At the r2SCAN+U level, PuO(OH) (P21/m) shows an average volume per atom of 12.6 Å3/atom. According to DFT (r2SCAN), Mn₄C (Pm3̄m) has an average volume per atom of 12.8 Å3/atom. According to DFT (r2SCAN), Au₃La₂Ge (Pmm2) has an average volume per atom of 24.0 Å3/atom. According to r2SCAN+U+rVV10, KNaMoBr6 (P-31c) has an average volume per atom of 32.7 Å3/atom. At the r2SCAN+rVV10 level, Bi₂Sc₃Se (C2/m) shows an average volume per atom of 24.5 Å3/atom. At the DFT (r2SCAN) level, Ga₈Ag₃Tb₃ (Immm) shows an average volume per atom of 18.8 Å3/atom. At the DFT (r2SCAN) level, Tl₄Cs₉O₃ (I23) shows an average volume per atom of 38.6 Å3/atom. When it is measured, the volume is 37.36 Å³/atom (298 K, diffraction). According to DFT (r2SCAN), BaRh2Ge4S6 (Pbca) has an average volume per atom of 20.0 Å3/atom. In experiments on BaRh2Ge4S6 (Pbca), the volume is 19.70 Å³/atom (293 K, diffraction). According to DFT (r2SCAN), Ca2Pd6Sb3 (P-62m) has an average volume per atom of 21.0 Å3/atom. According to DFT (r2SCAN), Ru₅Ta₂SiB₂ (P4/mbm) has an average volume per atom of 12.5 Å3/atom. According to DFT (r2SCAN), Cu₃NiTi₂ (Fddd) has an average volume per atom of 12.8 Å3/atom. At the DFT (r2SCAN) level, CaAg2GeF8 (P2/m) shows an average volume per atom of 14.8 Å3/atom. At the DFT (r2SCAN) level, BaRuO4Cl (P-1) shows an average volume per atom of 21.4 Å3/atom. At the DFT (r2SCAN) level, NbMnCoPt (Pmmm) shows an average volume per atom of 14.0 Å3/atom. At the r2SCAN+U level, WO(AsO4) (C2/c) shows an average volume per atom of 13.1 Å3/atom. At the r2SCAN+rVV10 level, C₁₅H₁₅MnN₄O₅ (P1̄) shows an average volume per atom of 9.7 Å3/atom. At the DFT (r2SCAN) level, Pd₂Ca₂Ge (Fdd2) shows an average volume per atom of 21.4 Å3/atom. At the r2SCAN+U level, MoLi₇O₆ (P1) shows an average volume per atom of 9.0 Å3/atom. At the DFT (r2SCAN) level, Cr₂ThSi₂ (I4/mmm) shows an average volume per atom of 17.9 Å3/atom. At the r2SCAN+rVV10 level, NdKSiSe₄ (P2₁) shows an average volume per atom of 28.2 Å3/atom. At the DFT (r2SCAN) level, Rh₂BaGe₂ (P2₁/c) shows an average volume per atom of 21.8 Å3/atom. At the r2SCAN+U+rVV10 level, NiFr₂O₂ (I4/mmm) shows an average volume per atom of 27.0 Å3/atom. At the r2SCAN+rVV10 level, CeNa₂Cs₂Se₄ (C2/m) shows an average volume per atom of 32.0 Å3/atom. According to DFT (r2SCAN), Zr₄YS₈ (R3̄m) has an average volume per atom of 22.7 Å3/atom.